Computed values

1. InCu2Ag (Ama2): PET-MAD-S 1.6 (machine-learned potential) lowest optical-branch frequency at the BZ center (negative for an imaginary mode) 60.53 cm⁻¹
2. RuIrW2 (I4/mmm): r2SCAN lowest optical-branch frequency at the BZ center (negative for an imaginary mode) 127.8 cm⁻¹
3. RhHf3 (Fm-3m): PBEsol lowest optical-branch frequency at the BZ center (negative for an imaginary mode) 114.6 cm⁻¹, electronic mean free path ℓ at room temperature 2.081 nm
4. dimagnesium carbide (Fm-3m): PBEsol lowest optical-branch frequency at the BZ center (negative for an imaginary mode) 375.8 cm⁻¹, average electronic part of the relative permittivity 8.800, long-wavelength refractive index n_∞ averaged over polarisation directions 2.966, optical anisotropy Δn (n_e − n_o) 0.000
5. Y3Zn2CdIn6 (C2/m), +2% uniaxial strain along [010]: PBEsol lowest optical-branch frequency at the BZ center (negative for an imaginary mode) 44.22 cm⁻¹
6. Ni2SrSi2N (I4/mmm), [100] axis strained uniaxially by +2%: MACE-MPA-0 (machine-learned potential) lowest optical-branch frequency at the BZ center (negative for an imaginary mode) 106.0 cm⁻¹
7. AlGa2N2As (Cm), at the lattice parameters of Ga2AlN2P: PBEsol lowest optical-branch frequency at the BZ center (negative for an imaginary mode) 91.42 cm⁻¹
8. AuInI2 (C2/m): B1WC lowest optical-branch frequency at the BZ center (negative for an imaginary mode) 25.95 cm⁻¹
9. V2C (P-31m): AM05 lowest optical-branch frequency at the BZ center (negative for an imaginary mode) 189.1 cm⁻¹
10. Mg3VRh4 (R-3m): PET-MAD-S 1.6 (machine-learned potential) lowest optical-branch frequency at the BZ center (negative for an imaginary mode) 121.7 cm⁻¹
11. strontium carbonate (R3m): SevenNet-0 (machine-learned potential) lowest optical-branch frequency at the BZ center (negative for an imaginary mode) 92.52 cm⁻¹
12. Al2PAs (P3m1), 0.5 GPa: PBEsol lowest optical-branch frequency at the BZ center (negative for an imaginary mode) 81.41 cm⁻¹, mean phonon thermal conductivity κ_ph at a temperature of 300 K 44.61 W/mK, κ_L (⊥ c, 300 K) 49.14 W/mK, c-axis lattice thermal conductivity at room temperature 35.54 W/mK, average lattice thermal conductivity of the isotopically pure crystal at room temperature 44.61 W/mK
13. CuLiC2 (P4/mmm): HSE06 lowest optical-branch frequency at the BZ center (negative for an imaginary mode) 180.8 cm⁻¹
14. RhNiHg2 (P4/mmm): vdW-DF3-opt2 lowest optical-branch frequency at the BZ center (negative for an imaginary mode) 42.09 cm⁻¹
15. Pt10RhIr (C2/m), biaxially strained by +3% in the (001) plane: PET-MAD-S 1.6 (machine-learned potential) lowest optical-branch frequency at the BZ center (negative for an imaginary mode) 78.00 cm⁻¹
16. In3CuAs2S2 (P-4m2): HSE06 lowest optical-branch frequency at the BZ center (negative for an imaginary mode) 48.10 cm⁻¹
17. Au3Pt (P4/mmm): r2SCAN lowest optical-branch frequency at the BZ center (negative for an imaginary mode) 55.29 cm⁻¹
18. ZnMg3Si2O8 (R-3m), at the lattice parameters of Mg3ZnGe2O8: PBEsol lowest optical-branch frequency at the BZ center (negative for an imaginary mode) 108.5 cm⁻¹, average electronic part of the relative permittivity 3.420, long-wavelength refractive index n_∞ averaged over polarisation directions 1.849, optical anisotropy Δn (n_e − n_o) -0.035
19. In2Pb3O5Se (P4/mmm): HSE06 lowest optical-branch frequency at the BZ center (negative for an imaginary mode) -156.2 cm⁻¹
20. Co3Mn (Pm-3m): PBEsol lowest optical-branch frequency at the BZ center (negative for an imaginary mode) 232.1 cm⁻¹
21. SiSeH2 (Cm), on the lattice of SiSH2: LDA lowest optical-branch frequency at the BZ center (negative for an imaginary mode) 140.1 cm⁻¹
22. potassium hexafluoroplatinate(IV) (Fm-3m): PBEsol lowest optical-branch frequency at the BZ center (negative for an imaginary mode) -39.29 cm⁻¹, average electronic part of the relative permittivity 2.291, long-wavelength refractive index n_∞ averaged over polarisation directions 1.513, optical anisotropy Δn (n_e − n_o) 0.000 [measured: K2PtF6 (P-3m1): refractive index = 1.5 (powder, at 589 nm, along c, grain immersion in white light)]
23. CaLaPt2Zn2 (P-3m1), on the lattice of SrLaPt2Zn2: MACE-MPA-0 (machine-learned potential) lowest optical-branch frequency at the BZ center (negative for an imaginary mode) 48.98 cm⁻¹
24. NiIrMnTi (Pmmm): PBEsol (remark: not the ground state; doubtful: it relaxed to a cell whose proportions differ from the given one's by over 8%) lowest optical-branch frequency at the BZ center (negative for an imaginary mode) 153.1 cm⁻¹